First-principles data

HSE06 with independent particles run on Ag2BeSiS4 (I-4) finished: Abbe number from the HSE06 band structure = 19.6, electronic dielectric constant ε∞ (HSE06, IPA) = 5.47, absorption coefficient α at λ = 248 nm from the HSE06 band structure = 36.09 per μm
r2SCAN+rVV10 run on Bi1 In2 (No. 194) finished: total magnetic moment per atom = 0.00 μB per atom
Boltzmann equation in r2SCAN+rVV10, with Te's mass set to 79 run on Ga4GeSb2Te (I-42m), temperature: 300, mass of: Te, mass: 79.0 finished: off-diagonal share of the phonon thermal conductivity at room temperature from r2SCAN Boltzmann transport with one atomic species assigned a different mass = 0.75 %, four-phonon scattering fraction for heat-carrying modes at room temperature from the Boltzmann transport equation with r2SCAN and an altered atomic mass for one element = 11.1 %, phonon MFP at 50% κL accumulation at room temperature from the r2SCAN BTE with the atomic mass of one element modified = 132.3 nm, lattice thermal conductivity along the a axis at room temperature from the Boltzmann transport equation in r2SCAN with the atomic mass of one element changed = 13.52 W/(m K), κL along b at room temperature (r2SCAN, phonon BTE, modified mass for one element) = 13.52 W/(m K), phonon thermal conductivity in the c direction at room temperature from the BTE with r2SCAN force constants and one element assigned a different mass = 12.08 W/(m K)
r2SCAN run on ordered Sn0.75Ge0.25O2(031) surface (No. 71) (remark: may be polar) finished: E_surf = 1.51 J/m2
r2SCAN run on P4 Ru1 Si4 (No. 1) finished: average volume per atom = 16.8 Å³/atom
Boltzmann equation in PBEsol run on Ca2 O8 Ti3 (No. 12), temperature: 300 finished: isotropic average of κph at room temperature from the Peierls-Boltzmann equation at the PBEsol level = 2.96 W/(m K), smallest principal value of the PBEsol BTE lattice thermal conductivity tensor at room temperature = 2.58 W/(m K), lattice thermal conductivity anisotropy κ_max/κ_min at room temperature (PBEsol, BTE) = 1.32, average phonon linewidth-to-frequency ratio at room temperature from the Boltzmann transport equation with PBEsol = 7.19 %, coherence fraction κC/κL at room temperature (PBEsol, BTE) = 26.33 %
Boltzmann equation in r2SCAN, with Cd's mass set to 200.6 run on As1 Cd1 Ga1 S1 (No. 160), temperature: 300, mass of: Cd, mass: 200.6 finished: off-diagonal share of the phonon thermal conductivity at room temperature from r2SCAN Boltzmann transport with one atomic species assigned a different mass = 0.00 %, four-phonon scattering fraction for heat-carrying modes at room temperature from the Boltzmann transport equation with r2SCAN and an altered atomic mass for one element = 16.0 %, phonon MFP at 50% κL accumulation at room temperature from the r2SCAN BTE with the atomic mass of one element modified = 84.9 nm, lattice thermal conductivity along the a axis at room temperature from the Boltzmann transport equation in r2SCAN with the atomic mass of one element changed = 13.53 W/(m K), κL along b at room temperature (r2SCAN, phonon BTE, modified mass for one element) = 13.53 W/(m K), phonon thermal conductivity in the c direction at room temperature from the BTE with r2SCAN force constants and one element assigned a different mass = 9.73 W/(m K)
Boltzmann equation in the hybrid HSE06 run on Be1 S4 Zn3 (No. 121), temperature: 300 finished: directionally averaged HSE06 κL at room temperature = 18.61 W/(m K), HSE06 Boltzmann-transport lattice thermal conductivity κl along the poorest-conducting direction at room temperature = 18.10 W/(m K), anisotropy factor κ_lat(max)/κ_lat(min) at room temperature from the BTE with the HSE06 hybrid functional = 1.09, HSE06-BTE average phonon linewidth normalized by frequency at room temperature = 0.74 %, fractional contribution of the wave-like channel to κph at room temperature (BTE, HSE06 force constants) = 0.54 %
Boltzmann equation in the hybrid HSE06 run on Ca1 Cu1 F4 (No. 140) (remark: without scattering by spins) finished: HSE06 anisotropy ratio (max/min) of the lattice thermal conductivity at room temperature = 1.13, lowest principal lattice thermal conductivity κ_lat at room temperature with the HSE06 hybrid functional = 3.99 W/(m K), direction-averaged lattice thermal conductivity κ_lat at room temperature from the HSE06 phonon BTE = 4.16 W/(m K)
r2SCAN run on GaMoO2 (P2/c) finished: theoretical density = 7.13 g/cm3, formation energy with respect to competing phases = 270 meV per atom, cohesive energy (E_coh) = 4.98 eV/atom, total DOS at the Fermi energy = 0.19 per eV per atom
r2SCAN+rVV10 run on Cu1 In1 Mn1 Se3 (No. 8) finished: theoretical EP at the smallest direct gap = 0.95 eV
r2SCAN run on Cu1 Ga1 Te3 Zn1 (No. 8) finished: r2SCAN high-frequency relative permittivity = 10.31
derived from AMSET without the carriers' screening of phonons (r2SCAN's bands fitted to HSE06's, with spin-orbit coupling), and from the phonons' Boltzmann equation (r2SCAN+rVV10) run on Mg3HgSe4 (P-43m) finished: figure of merit zT at 600 K and optimal hole doping, with κl scaled from its 300 K value = 0.243
r2SCAN run on Hf1 O4 Si1 (No. 141) finished: ΔEf = -3.47 eV/atom [observed: formation enthalpy -2050 kJ/mol (powder, 298 K, drop solution calorimetry)]
r2SCAN run on B1 W3(021) surface (No. 63) finished: E_surf = 3.24 J/m2
r2SCAN run on Au2 Li3 Mg1 (No. 12) finished: ΔEf = -0.46 eV/atom
r2SCAN+rVV10 run on K2Si4O9 (P63/m) finished: rigidity modulus = 64 GPa, elastic modulus = 160 GPa [observed: K2Si4O9 (amorphous): shear modulus 19.35 GPa, Young's modulus 48 GPa]
r2SCAN run on As5 S1 Y6 (No. 12) finished: twice the first moment of the Eliashberg function α²F(ω) in r2SCAN = 73 meV², Allen-Dynes logarithmic average frequency ωln calculated with the r2SCAN functional = 20.5 meV
r2SCAN run on Hf1 Ni12 Zn3 (No. 123) (remark: the magnetic order is undecided) finished: maximum local magnetic moment = 0.58 Bohr magnetons, saturation magnetization = 0.28 T, unsigned degree of spin polarisation at EF = 66 %, ferromagnetic stabilization energy relative to the lowest competing magnetic order = 1 meV per magnetic atom
Boltzmann equation in r2SCAN+rVV10 run on In1 Sb3 Te6 (No. 11) finished: proportion of κL due to wave-like phonon tunnelling at room temperature (Boltzmann equation, r2SCAN) = 32.16 %, anisotropy factor κ_lat(max)/κ_lat(min) at room temperature from the BTE with the r2SCAN meta-GGA = 4.37, lowest directional κL at room temperature (r2SCAN, phonon BTE) = 0.23 W/(m K), mean ratio of phonon line width to phonon frequency at room temperature (DFT-BTE, r2SCAN) = 5.41 %, average lattice thermal conductivity at room temperature from the Boltzmann transport equation with r2SCAN = 0.56 W/(m K)
PBE0 run on m-ZrO2 finished: theoretical band gap = 6.04 eV [observed: band gap 5.5 eV]
r2SCAN run on ordered In0.25Al0.75P (No. 215) finished: theoretical density = 3.05 g/cm3, formation energy with respect to competing phases = 12 meV per atom, cohesive energy (E_coh) = 3.98 eV/atom
AMSET, without screening, in r2SCAN with spin-orbit coupling run on Cu2 Hg1 S4 Si1 (No. 121), temperature: 600, carriers: holes, doping: 19 finished: AMSET-calculated hole mobility μh at 600 K = 5 cm²/Vs, Seebeck coefficient calculated with AMSET at 600 K and a hole concentration of 10¹⁹ cm⁻³ = 552 uV/K, p-type PF_max (AMSET, 600 K) = 19.3 μW/(cm K²)
r2SCAN run on Ba4 I3 S1 (No. 13) finished: degree of current spin polarization (negative when minority-spin dominated) = 0.00 %, minimum plasma energy ħω_p over all directions = 1.93 eV, maximum plasma frequency over all directions = 2.64 eV, ρλ = 42.0 10⁻¹⁶ Ω m², minimum ρλ over the transport axes = 32.9 10⁻¹⁶ Ω m², worst-axis ρλ product = 53.1 10⁻¹⁶ Ω m²
r2SCAN run on Aurivillius-phase Sr2Bi4Ti5O18(151) surface (No. 41) finished: E_surf = 1.08 J/m2
PBEsol run on chalcopyrite CdSnSb2 finished: ΔEf = 0.01 eV/atom
HSE06 run on CaGa2O4 (P21/c) finished: average volume per atom = 13.4 Å³/atom [observed: volume 13.29 Å³/atom (diffraction)]
Meep, on r2SCAN with the gap of HSE06 run on Al4 Ca3 O9 (No. 35) finished: WGP ER (λ = 193 nm) = 1.5 dB, wire grid polarizer transmission (193 nm) = 87 %
r2SCAN run on Lu2 O2 S1 (No. 164) finished: average volume per atom = 15.4 Å³/atom
Boltzmann equation in the hybrid HSE06 run on C2 O6 Ti1 (No. 14) finished: mean fractional phonon linewidth ⟨Γ/ω⟩ at room temperature from HSE06 = 16.3 %
Boltzmann equation in the hybrid HSE06 run on Hg4BeSe5 (I-4), temperature: 300 finished: direction-averaged lattice thermal conductivity κ_lat at room temperature from the HSE06 phonon BTE = 1.05 W/(m K), HSE06 Boltzmann-transport lattice thermal conductivity κl along the poorest-conducting direction at room temperature = 0.97 W/(m K), anisotropy factor κ_lat(max)/κ_lat(min) at room temperature from the BTE with the HSE06 hybrid functional = 1.12, HSE06-BTE average phonon linewidth normalized by frequency at room temperature = 6.25 %, fractional contribution of the wave-like channel to κph at room temperature (BTE, HSE06 force constants) = 10.66 %
r2SCAN+rVV10 run on Ga4 Ni1 Ru3 (No. 47) finished: K0 = 218 GPa